Compound; Symmetry; System; Method; Atomic volume [Å^3/atom]; measured
Mn₃Ni₃AsP₂; #174; -; DFT (PBEsol); 11.4; -
LiCl; P63mc; -; r2SCAN meta-GGA; 20.6; LiCl (Fm-3m): volume = 17.00 Å³/atom (diffraction)
HfN; F-43m; -; PET-MAD-S 1.6 (machine-learned potential); 14.7; HfN (Fm-3m): volume = 11.53 Å³/atom (diffraction)
TiReS4; P-6m2; -; rev-vdW-DF2; 18.3; -
MnFe₂Ni; #12; +2% isotropic strain within the (001) plane; PET-OMat-S (machine-learned potential); 11.5; -
anti-Ruddlesden-Popper Ca4Sb2O; I4/mmm; -; DFT (PBE); 26.0; volume = 25.53 Å³/atom (diffraction)
L10 MgIn; -; -; revTPSS; 22.4; volume = 23.03 Å³/atom (diffraction)
Sc3In2N5; R-3m; -; PET-OMat-S (machine-learned potential); 12.1; -
Hf₂ZrSe₆; #164; -2.4% isotropic strain within the (0001) plane; PBE+D3(BJ); 23.3; -
BeZn₂S₂Te; #44; -; MACE-MPA-0 (machine-learned potential); 21.0; -
B20 RuGe; #198; -2% isotropic strain within the (111) plane; DFT (PBE); 14.2; -
cubic K2SnBr6; Fm-3m; -1.5% biaxial strain in the (110) plane; PET-MAD-S 1.6 (machine-learned potential); 32.5; -
LaLuTaNbO₈; #3; +1% isotropic strain within the (010) plane; DFT (PBEsol); 12.8; -
Li₂NbBiO₆; #146; -0.5% isotropic strain within the (0001) plane; DFT (PBEsol); 11.7; -
Ga₂AsSb; #115; at 3 GPa; DFT (PBE); 20.8; -
MnFePtCo9; P3m1; -; DFT (PBE); 11.6; -